Computed values

Calculations on LaSc2FeO6 in R32 with SevenNet-0 (machine-learned potential) yield a mean atomic volume of 12.8 Å^3/atom.
Calculations on tetragonal YInN$_{2}$ in No. 123 with PBEsol yield a mean atomic volume of 13.6 Å^3/atom.
With PBEsol, we obtain for tetragonal Sr$_{2}$TiSnO$_{6}$ in No. 123 (external pressure of 4 GPa) a mean atomic volume of 12.3 Å^3/atom.
Calculations on trigonal TaGe$_{2}$Sb in No. 156 with LDA yield a mean atomic volume of 23.5 Å^3/atom.
Calculations on rhombohedral MnCoPt$_{4}$Al$_{2}$ in No. 166 (external pressure of 15 GPa) with PET-OMat-S (machine-learned potential) yield a mean atomic volume of 13.5 Å^3/atom.
With EAM (force field), we obtain for tetragonal CoAl$_{4}$ in No. 87 a mean atomic volume of 15.5 Å^3/atom.
With PBEsol, we obtain for PbCdSe2 in P3m1 a mean atomic volume of 32.6 Å^3/atom.
Experimentally, unstrained Te (P3121) has a volume of 34.00 Å³/atom (diffraction). With r²SCAN+D3(BJ)-ATM, we obtain for trigonal Te in P3221 (+1.6% uniaxial strain along [11-20]) a mean atomic volume of 35.0 Å^3/atom.
Calculations on tetragonal RbSr$_{2}$V$_{3}$O$_{10}$ in No. 123 with PBE+U yield a mean atomic volume of 13.4 Å^3/atom.
Calculations on WMo4C5 in Amm2 (+0.8% biaxial strain in the (001) plane) with PBEsol yield a mean atomic volume of 10.3 Å^3/atom.
In the lab, RbAu (Pm-3m) shows a volume of 34.41 Å³/atom (293 K, diffraction). Calculations on cubic rubidium auride in No. 221 with PBE yield a mean atomic volume of 37.0 Å^3/atom.
Calculations on trigonal ordered Mg$_{0.25}$Zn$_{0.75}$O in No. 156 (-1% uniaxial deformation along [0001]) with PBEsol yield a mean atomic volume of 11.8 Å^3/atom.
With rev-vdW-DF2, we obtain for CrAlC in R-3m a mean atomic volume of 10.4 Å^3/atom.
With PBE, we obtain for rhombohedral Y$_{3}$Sc$_{2}$Al$_{2}$N$_{7}$ in No. 160 a mean atomic volume of 12.0 Å^3/atom.
As measured, VN (Fm-3m) has a volume of 8.77 Å³/atom (diffraction). Calculations on rock-salt VN in Fm-3m with PET-OMAD-S (machine-learned potential) yield a mean atomic volume of 8.4 Å^3/atom.
Calculations on tetragonal TiTaRu$_{2}$ in No. 123 with PBE yield a mean atomic volume of 15.3 Å^3/atom.
Calculations on hexagonal chromium diselenide in No. 194 with rev-vdW-DF2 yield a mean atomic volume of 18.8 Å^3/atom.
Calculations on rhombohedral LaAuO$_{2}$ in No. 166 (external pressure of 10 GPa) with r2SCAN yield a mean atomic volume of 17.9 Å^3/atom.
With GFN1-xTB (tight binding), we obtain for Ga4As3Sb in Amm2 a mean atomic volume of 25.3 Å^3/atom.
In the lab, unstrained ScBO3 (R-3c) shows a volume of 9.93 Å³/atom (diffraction). With MACE-MPA-0 (machine-learned potential), we obtain for calcite-type scandium borate (+2.4% isotropic strain within the (0001) plane) a mean atomic volume of 10.6 Å^3/atom.
With PET-MAD-S 1.6 (machine-learned potential), we obtain for orthorhombic CuInAsCl in No. 24 (+2.4% isotropic strain within the (001) plane) a mean atomic volume of 24.7 Å^3/atom.
With PET-OMat-S (machine-learned potential), we obtain for orthorhombic WMo$_{2}$ in No. 69 (+1.5% uniaxial deformation along [001]) a mean atomic volume of 16.0 Å^3/atom.
With PBE, we obtain for Cs2Ba3Sr3 in R3m (+2% uniaxial strain along [0001]) a mean atomic volume of 68.1 Å^3/atom.
With PET-OMat-S (machine-learned potential), we obtain for trigonal discandium carbide in No. 164 a mean atomic volume of 18.1 Å^3/atom.